Formula, Space group, Theory, Result, lab value
CeHg2, P6/mmm, DFT (r2SCAN), density 12 g cm⁻³, -
K2Bi(IO3)5, "Aem2, orthorhombic", DFT (r2SCAN), volume 17.1 Å^3/atom, "volume 16.98 Å³/atom (298 K, diffraction)"
FrAcMnSe3, Cmcm, r2SCAN+rVV10, ⟨q_Bader⟩(Fr) 0.81 e; ⟨q_Bader⟩(Mn) 1.04 e; ⟨q_Bader⟩(Ac) 1.99 e; ⟨q_Bader⟩(Se) -1.28 e, -
NdAl3Br12, "P3121, trigonal", r2SCAN+rVV10, Bader volume averaged over Nd sites 19.1 Å³; Bader volume averaged over Al sites 5.3 Å³; Bader volume averaged over Br sites 41.0 Å³, -